Calculated properties

rhombohedral HgCd$_3$S$_2$Se$_2$ (R3m); HSE06; calculated smallest direct gap 1.008 eV
4H-GaSe, +3.6% shear strain between [11-20] and [0001]; HSE06+D3; calculated smallest direct gap 1.910 eV; energy relative to the unstrained cell 0.097 meV/atom; shear stress 0.189 GPa [lab value: GaSe (P63mc): band gap 3.5 eV (film, 1 layer, 77 K, scanning tunnelling spectroscopy)]
half-Heusler LiInSi; WC+SOC (remark: doubtful: the gap is so narrow that the bands may be crossed or inverted); calculated smallest direct gap 0.538 eV
C6N6S3 (P21), at 2 GPa; r²SCAN+D3(BJ); calculated smallest direct gap 1.521 eV